First-principles data

inverse perovskite Ba3GeO [Pnma]; HSE06; cell volume per atom: 31.0 Å³/atom
CoHf3 [Cmcm]; r²SCAN+rVV10; cell volume per atom: 18.9 Å³/atom
Fe4NiPd2Pt2 [C2/m]; r2SCAN; cell volume per atom: 13.5 Å³/atom
Sr2WO5 [C2]; mBEEF; cell volume per atom: 17.8 Å³/atom
Bi3Ca4F4SbSe8 [I4mm]; SevenNet-l3i5+D3(BJ) (machine-learned potential); cell volume per atom: 23.1 Å³/atom
Al4AsGa8PSb10 [Cm]; PBEsol; cell volume per atom: 27.6 Å³/atom
UBN [Cmcm]; PBEsol; cell volume per atom: 11.1 Å³/atom [experiment: volume = 11.75 Å³/atom (diffraction)]
InNbO4 (indium niobate) [C2/m]; HSE06; cell volume per atom: 14.2 Å³/atom [experiment: InNbO4 (P2/c): volume = 11.96 Å³/atom (diffraction)]
Nb4Ti [C2/m]; PBEsol; cell volume per atom: 17.3 Å³/atom
MoNTa [R3m]; r2SCAN; cell volume per atom: 12.7 Å³/atom [experiment: MoNTa (P4/nmm): volume = 12.34 Å³/atom (diffraction)]
AgBa2 [P-3m1]; r²SCAN+SOC; cell volume per atom: 52.6 Å³/atom
Se2TeZn3 [P6_3mc]; MACE-MPA-0 (machine-learned potential); cell volume per atom: 25.7 Å³/atom